DFT results

Hf₂TcOs (311) [Fm3̄m]; r2SCAN meta-GGA; work function 3.6 eV
ε1-copper germanide (100) [Pmmn]; DFT (PBEsol); work function 4.9 eV [measured: Cu3Ge (ε1 (orthorhombic), Pmmn): work function = 4.47 eV (film, epitaxial on c-plane sapphire, twinned, average over surface, KPFM)]
Al(SH)S [Cmc2₁]; vdW-DF3-opt2; density 2.23 g/cm³; energy above competing phases 15 meV/atom
Ca3Cr2O7 [Cmc21]; r2SCAN meta-GGA; volume 11 Å³/atom
Co10Ge3O16 [R-3m], (10-11) surface; r2SCAN+U; adsorption energy of NH3 on a metal or metalloid ion -1.92 eV
scandium niobate [C2/c]; HSE06 hybrid DFT; theoretical least direct gap 5.06 eV [measured: ScNbO4 (P2/c): optical gap = 4.8 eV (from a fit with excitons, not a Tauc plot, at room temperature, by diffuse reflectance, on a powder)]
lanthanum pentaphosphide [P2₁/m]; r2SCAN meta-GGA; volume 22 Å³/atom
Ga₂Si₂O₇ [C2/c]; derived from HSE06, and from the study of self-trapping (r2SCAN, with the carrier's self-interaction removed), with any spin-orbit correction; theoretical band gap, with any spin-orbit shift, less the depth of the self-trapped hole's level 3.55 eV
In₂AsTe [P4/mmm]; r2SCAN+rVV10; magnetic moment 0.0 μB/atom
Nb₃Se₂ [I4/mmm]; r2SCAN+rVV10; exfoliation energy without the dispersion term 6.5 meV/Å²
CdSiN₂ [Pna2₁], Ge_Cd center; the study of a defect in HSE06 (with r2SCAN's lattice and size correction); defect's donor level by HSE06, below the conduction-band bottom 0.89 eV; defect's deepest level by HSE06, from the nearer band edge 0.89 eV
Mg₅ZnO₆ [C2/m]; r2SCAN meta-GGA; volume 9 Å³/atom
TiNb₃S₆ [P6₃22]; r2SCAN meta-GGA; formation energy -1.5 eV/atom
CsBiCdTe₃ [Cmcm]; r2SCAN+rVV10; density 6.14 g/cm³; energy above competing phases -3 meV/atom; cohesive energy 2.70 eV/atom
RbPd₄As₂ [Cmmm]; r2SCAN meta-GGA; bulk modulus 50 GPa
Bi₂Sn₂S₅ [Pnma]; HSE06 hybrid DFT; theoretical least direct gap 1.38 eV
gallium(III) telluride [Cc], As_Te center; the study of a defect (r2SCAN+rVV10, against HSE06's band edges); defect's formation energy in mid-gap, under the growth that favours it 0.17 eV; defect's formation energy in mid-gap on its cheapest site, under the growth that favours it 0.17 eV
Fe₄CoSi (102) [P4/mmm]; r2SCAN meta-GGA; work function 4.4 eV
Hg₃Cd₈WTe₁₂ [P1]; r2SCAN+rVV10; formation energy -0.2 eV/atom
NdZnAsO [R3̄m]; r2SCAN meta-GGA; density 6.65 g/cm³; energy above competing phases 11 meV/atom
Sc₃Ti₄N₈ [C2/m]; r2SCAN meta-GGA; formation energy -1.8 eV/atom
hexagonal lithium zinc antimonide; r2SCAN+rVV10; volume 20 Å³/atom
Na₂PO₃ [C2/m]; r2SCAN meta-GGA; magnetic moment 0.0 μB/atom
Ca₁₆Cr₁₅WO₄₈ [P1̄]; r2SCAN+U; largest atomic moment 2.13 μB; magnetisation 0.16 T; lead of parallel spins over the best other order -12 meV per magnetic atom
Fe3Ge [Pm-3m], (221) surface; r2SCAN meta-GGA; work function 4.3 eV
Fe₃Co₄Ge₂ (0001) [P3̄m1]; r2SCAN meta-GGA; work function 3.8 eV
TaV2C2 [R-3m], interstitial O; r2SCAN meta-GGA; change of the cell's net moment with one O atom added 0.61 μB
Ga₂Ti₇O₆ (201̄) [C2/m]; r2SCAN meta-GGA; adsorption energy of whole H2 in r2SCAN -0.26 eV
Bi₅O₄F₇ [Aea2]; r2SCAN meta-GGA; density 8.72 g/cm³; energy above competing phases 34 meV/atom; cohesive energy 3.90 eV/atom
CaV₄O₉ [P4/n]; r2SCAN meta-GGA; bulk modulus 66 GPa
Sr₂ZnAsN [P2₁/m]; r2SCAN+rVV10; bulk modulus 59 GPa
BaY₂Te₄ (001) [Pnma]; r2SCAN+rVV10; surface energy 0.6 J/m2